Computed values

Calculations on CoCu$_4$ (R$\bar{3}$m) with PET-OMat-S (machine-learned potential) yield a C44 of 47.10 GPa, a Voigt-Reuss-Hill Poisson ratio ν$_{VRH}$ of 0.334, a longitudinal wave speed c$_L$ in a polycrystal of 5.031 km s⁻¹, a transverse elastic wave velocity in the polycrystal of 2.514 km s⁻¹ and an elastic Debye temperature θ$_D$ of 371.0 K.
Calculations on rutile hafnium(IV) oxide (P4$_2$/mnm) with GW (G0W0@PBEsol) yield a calculated minimum direct band gap of 5.649 eV. In experiments on HfO2 (monoclinic, P21/c), the smallest direct gap is 5.61 eV (powder, 300 K, diffuse reflectance).
Calculations on RuNiSi$_2$ (P4/mmm) (under 3 GPa pressure) with PET-OMat-S (machine-learned potential) (remark: without LO-TO splitting) yield a top zone-centre optical mode of 444 cm-1.
With PET-OMat-S (machine-learned potential), we obtain for VTaO$_4$ (I4$_1$md) an energy difference ΔE with respect to the Cmc21 phase of -148.2 meV/atom.